Calculated properties

Within SevenNet-l3i5 (machine-learned potential), HfTi3Se5O3 (#25) (remark: without LO-TO splitting) is found to have a top optical phonon of 696 cm⁻¹.
A two-dimensional structure of SnBiSbTe4 (uniaxial strain of +3% in the sheet plane, transverse to the shortest primitive vector) was studied in DFT (LDA), where its calculated band gap equals 0.46 eV.
Measurements on MgS (Fm-3m) find a volume of 17.61 Å³/atom (diffraction). Within PBE+D3(BJ), MgS (F-43m) is found to have a volume of 22.2 Å³ per atom.
Within vdW-DF-cx, ZrTaC2 (R-3m) (remark: doubtful: it includes the strain energy of another functional's geometry) is found to have an energy of formation of -0.89 eV per atom.
Within DFT-PBE, Al4AsP3 (#215) is found to have a bulk modulus of 79 GPa.
Within MACE-MPA-0 (machine-learned potential), Ca2TeSe (P4mm) (P4mm order with 33% unlike pairs) is found to have an energy relative to the P4/nmm order of 4.119 meV/atom.
A two-dimensional structure of MoWS4 (isotropic in-plane strain of +3%) was studied in DFT-PBEsol, where its lowest optical phonon at the zone centre (negative if imaginary) equals 135.5 cm⁻¹.
Within HSE03, MgZnTe2 (#156) (+1.6% biaxial strain in (0001), no Poisson relaxation) is found to have a calculated band gap of 1.92 eV.
Within PET-OMAD-S (machine-learned potential), TiMo3 (#166) is found to have an elastic constant C44 of 84.46 GPa, a Poisson's ratio (Hill average) of 0.355, a longitudinal speed of sound in a polycrystal of 5.830 km/s, a transverse speed of sound in a polycrystal of 2.765 km/s and an elastic Debye temperature of 373.4 K.
Ir2PtNiAl4 (#6) (lattice fixed to that of Ir2PtNiSi4) was studied in DFT-PBE, where its mean distance to the nearest neighbour equals 2.433 Å and its mean distance from the Al site to its 8 nearest neighbours equals 2.551 Å.
Within PET-MAD-S 1.6 (machine-learned potential), Ga7Te10 (#155) (+2% biaxial strain in (0001), no Poisson relaxation) is found to have an energy relative to the unstrained cell of 2.946 meV/atom and a mean in-plane stress, positive in tension of 0.712 GPa.
AgGaS2 (Amm2) was studied in PET-MAD-S 1.6 (machine-learned potential), where its highest zone-centre vibration of the computed cell equals 281.6 cm⁻¹.
Within PET-OMat-S (machine-learned potential), LiAg2Al (#225) is found to have a bulk modulus of 71 GPa.
ScNbFe4 (#187) (at a pressure of 5 GPa) was studied in DFT-r2SCAN, where its calculated band gap equals 0.00 eV.
As measured, CsCl (Pm-3m) has a highest zone-centre phonon of 101 cm⁻¹ (film, far-infrared transmission). rocksalt CsCl (uniaxial strain ε = +1% along [111]) was studied in DFT-PBEsol (remark: without LO-TO splitting), where its top optical phonon equals 98 cm⁻¹.
SnGeSi2N4 (#82) (at a pressure of 8 GPa) was studied in DFT-PBEsol, where its volume equals 11.8 Å³ per atom.
CsYZn8 (#12) was studied in PET-OMat-S (machine-learned potential), where its bulk modulus equals 19 GPa.
Within DFT-PBE, La3AgGeS7 (#173) (biaxial ε_∥ = -2%, (0001) plane) is found to have a mean electron mass of 0.91 electron masses.
TaN (#109) (biaxial ε_∥ = -1%, (110) plane) was studied in DFT-r2SCAN, where its calculated smallest direct gap equals 1.041 eV.
Within DFT-PBE, BeZnO2 (#156) (biaxial ε_∥ = +0.75%, (0001) plane) is found to have a strain normal to the (0001) plane of -0.388 %.
BaSrHf2O6 (#44) was studied in DFT (LDA), where its mean electron mass equals 0.57 electron masses.
Within DFT-PBEsol, RbGeI3 (#11) is found to have a mean electron mass of 0.49 electron masses.
Within LAK, Fe5CdO8 (#216) is found to have a net moment of 1.00 μB per atom.
IrCu (Cmmm) was studied in MACE-MPA-0 (machine-learned potential), where its lowest optical phonon at the zone centre (negative if imaginary) equals -88.88 cm⁻¹.
Within DFT-r2SCAN, rhombohedral Ba2BiTaO6 (+1.6% biaxial strain in (0001), no Poisson relaxation) (remark: doubtful) is found to have a hole mass (harmonic mean over directions) of 0.425 m_e.
Within HSE06@PBE, GaAl5Sb6 (#6) is found to have a calculated band gap of 1.44 eV.
Within CHGNet 0.3.0 (machine-learned potential), CoAl3 (#221) (uniaxial strain ε = +1.5% along [111]) (remark: without LO-TO splitting) is found to have a top optical phonon of 350 cm⁻¹.
In the lab, SiO2 (rutile (stishovite), P42/mnm) shows a highest zone-centre phonon of 967 cm⁻¹ (Raman scattering). SiO2 (I41/amd) was studied in DFT-PBEsol (remark: without LO-TO splitting), where its top optical phonon equals 923 cm⁻¹.
GeTeO4 (Cmmm) (at 15 GPa) was studied in DFT-PBEsol (remark: doubtful: the gap is so narrow that the bands may be inverted), where its hole mass (harmonic mean over directions) equals 0.571 m_e.
Within DFT-PBEsol, InAlO3 (#194) (under uniaxial strain of +1% in the [0001] direction, other dimensions fixed) is found to have a static permittivity of 10.6.
Within vdW-DF2, MgPbSe2 (#156) (remark: doubtful: the cell is unstable against strain in DFT) is found to have an elastic constant C11 of 43.59 GPa, an elastic constant C12 of 21.54 GPa, an elastic constant C13 of 22.03 GPa, an elastic constant C33 of 49.89 GPa and an elastic constant C44 of -6.64 GPa.
CoAgZn2 (#123) (biaxial ε_∥ = +0.5%, (001) plane) was studied in WC (remark: doubtful), where its density of states within about 0.2 eV of the Fermi level equals 0.498 states/eV per atom.